{"formula": "tetragonal Ti2MnCo", "sg": "#123", "xc": "DFT-PBE", "a [Å]": 2.976, "c-axis lattice parameter [Å]": 5.920, "density [g/cm³]": 6.638, "average nearest-neighbour interatomic distance [Å]": 2.563, "minimum atomic pair distance r_min [Å]": 2.553}
{"formula": "shandite-type Ni3In2S2", "case": "neutral indium vacancy (V_{In}) (6-fold site), 28-site supercell, all Δμ = 0 relative to the elemental phases", "xc": "DFT-PBEsol", "remark": "doubtful: it includes the strain energy of another functional's geometry", "ΔE_f [eV]": 1.73}
{"formula": "AuCd-type MoPt(001) surface", "case": "t_film = 4.9 Å", "xc": "EAM (force field)", "surface formation energy [J m⁻²]": 1.99}
{"formula": "monoclinic K5SnAs3", "sg": "#14", "case": "neutral arsenic vacancy (V_{As}) (6-fold site), 36-site supercell", "xc": "DFT-PBEsol", "computed largest E_g near the Fermi energy [eV]": 0.287, "computed occupied-unoccupied gap [eV]": 0.089}
{"formula": "titanium dioxide(B)", "sg": "#12", "case": "(001) surface, t_film = 12.5 Å", "xc": "hybrid DFT (HSE06)", "computed energy gap [eV]": 4.02, "lab value": "bulk TiO2 (bronze, TiO2(B), C2/m): band gap = 3.15 eV"}
{"formula": "monoclinic silica (SiO2)", "sg": "#5", "xc": "DFT (r2SCAN)", "computed largest E_g near the Fermi energy [eV]": 6.459, "computed occupied-unoccupied gap [eV]": 6.459, "lab value": "SiO2 (phase not stated): band gap = 9.0 eV (300 K)"}
{"formula": "ilmenite magnesium metastannate(11-20) surface", "case": "t_film = 5.3 Å", "xc": "DFT (LDA)", "ionization energy [eV]": 7.17}
{"formula": "C54 titanium disilicide", "sg": "#70", "case": "neutral boron interstitial (B_{i}), supercell size: 36 atoms, chemical potential limit: Si-rich", "xc": "MACE-MPA-0 (machine-learned potential)", "ΔE_f [eV]": 0.65}
{"formula": "Ag", "sg": "Fm-3m", "xc": "DFT-PBEsol", "density of states N(E) averaged over approximately E_F ± 0.2 eV [states/eV per atom]": 0.275, "average Fermi velocity [10⁵ m/s]": 13.85}
{"formula": "trigonal VPtS4", "sg": "#164", "case": "antimony substitutional on platinum (Sb_{Pt}), site fraction 1/4", "xc": "r2SCAN+rVV10", "density of states N(E) averaged over approximately E_F ± 0.4 eV [states/eV per atom]": 0.453, "spin polarization near E_F [%]": 80.74, "total spin magnetic moment of the cell [μ_B]": 4.998, "maximum atom-resolved spin moment [μ_B]": 1.437}
{"formula": "rhombohedral cesium dichloroiodide (CsICl2)", "sg": "#166", "case": "(11-20) surface, t_film = 9.0 Å", "xc": "PBE+D3(BJ)", "electron affinity [eV]": 3.66}
{"formula": "trigonal Ga6N5As", "sg": "#156", "case": "neutral gallium vacancy (V_{Ga}) (site 6 of 6), 36-site supercell, all Δμ = 0 relative to the elemental phases", "xc": "DFT-PBEsol", "ΔE_f [eV]": -1.86}
{"formula": "orthorhombic WTi3O8", "sg": "#21", "xc": "DFT-PBEsol", "net magnetization [Bohr magnetons per atom]": 0.10}
{"formula": "LiP5", "sg": "Pna21", "xc": "PET-OMAD-S (machine-learned potential)", "E_form [eV atom⁻¹]": -0.21}
{"formula": "cubic boron arsenide(110) surface", "sg": "#216", "case": "t_film = 15.3 Å", "xc": "DFT-PBE", "surface formation energy [J m⁻²]": 1.47}
{"formula": "trigonal InAlN2", "sg": "#156", "case": "neutral aluminum vacancy (V_{Al}), 36-site supercell", "xc": "DFT (r2SCAN)", "mean outward displacement of first-shell atoms from the defect site [Å]": 0.371, "maximum displacement of a host atom from its unrelaxed position [Å]": 0.404}
{"formula": "rhombohedral GaAlPSb", "sg": "#160", "xc": "PET-MAD-S 1.6+D3(BJ) (machine-learned potential)", "volume [Å³ per atom]": 24.1}
{"formula": "hexagonal PdCo2(10-10) surface", "sg": "#194", "case": "t_film = 14.5 Å", "xc": "DFT-PBEsol", "density of states N(E) averaged over approximately E_F ± 0.2 eV [states/eV per atom]": 1.307, "spin polarization near E_F [%]": -76.33, "maximum atom-resolved spin moment [μ_B]": 2.038}
{"formula": "PdP2", "sg": "C2/c", "case": "(001) surface, 5.0 Å film", "xc": "hybrid DFT (HSE06)", "electron work function [eV]": 5.31}
{"formula": "hexagonal NbMoN2(11-20) surface", "sg": "#187", "case": "t_film = 4.4 Å", "xc": "DFT-PBE", "density of states N(E) averaged over approximately E_F ± 0.2 eV [states/eV per atom]": 0.702}
{"formula": "ZrHf3O8", "sg": "C2/m", "xc": "hybrid DFT (HSE06)", "computed energy gap [eV]": 5.33}
{"formula": "monoclinic TiSe2O6", "sg": "#14", "case": "antimony substitutional on titanium (Sb_{Ti}), site fraction 1/4", "xc": "DFT-PBE", "average of the 6 shortest interatomic distances from the doping site [Å]": 2.157, "per-atom volume change ΔV/V_0 [%]": 8.463}
{"formula": "tetragonal MoFeAl", "sg": "#107", "xc": "DFT-PBE", "density of states N(E) averaged over approximately E_F ± 0.2 eV [states/eV per atom]": 0.733, "average Fermi velocity [10⁵ m/s]": 2.906}
{"formula": "orthorhombic GeSc2Se2S2", "sg": "#44", "xc": "DFT (LDA)", "remark": "doubtful: it includes the strain energy of another functional's geometry", "E_form [eV atom⁻¹]": -1.34}
{"formula": "monoclinic W2SSe3", "sg": "#11", "case": "ultrathin sheet, 2 layers thick", "xc": "PBE+D3(BJ)", "energy of cleavage [J m⁻²]": 0.57}
{"formula": "Cu3Al", "sg": "Pmmn", "case": "(100) surface, 8.5 Å film", "xc": "DFT (LDA)", "remark": "doubtful: it includes the strain energy of another functional's geometry", "surface formation energy [J m⁻²]": 1.72}
{"formula": "rhombohedral bismuth telluride (Bi2Te3)", "sg": "#166", "case": "ultrathin sheet, 2 layers thick", "xc": "HSE06@PBE", "computed energy gap [eV]": 0.83, "lab value": "Bi2Te3 (rhombohedral tetradymite, R-3m): band gap = 0.14 eV (film, 10 layers, 300 K, ARPES)"}
{"formula": "rhombohedral AgAl(11-20) surface", "sg": "#166", "case": "t_film = 4.4 Å", "xc": "r2SCAN+SOC", "computed energy gap [eV]": 0.00}
{"formula": "rhombohedral Y3ScO6", "sg": "#146", "case": "barium substitutional on yttrium (Ba_{Y}) (site 1 of 3), site fraction 1/9", "xc": "hybrid DFT (HSE06)", "computed largest E_g near the Fermi energy [eV]": 5.139, "computed occupied-unoccupied gap [eV]": 0.354, "total spin magnetic moment of the cell [μ_B]": 1, "maximum atom-resolved spin moment [μ_B]": 0.245}
{"formula": "cubic ZnPb(110) surface", "sg": "#221", "case": "t_film = 15.5 Å", "xc": "MACE-MPA-0 (machine-learned potential)", "surface formation energy [J m⁻²]": 0.30}
{"formula": "tetragonal BaMn2P2(101) surface", "sg": "#139", "case": "t_film = 10.8 Å", "xc": "vdW-DF-C09", "net magnetization [Bohr magnetons per atom]": 0.74}
{"formula": "BaAgBi", "sg": "P63/mmc", "case": "neutral H interstitial, 24-atom cell", "xc": "HSEsol", "maximum atom-resolved spin moment [μ_B]": 0.085}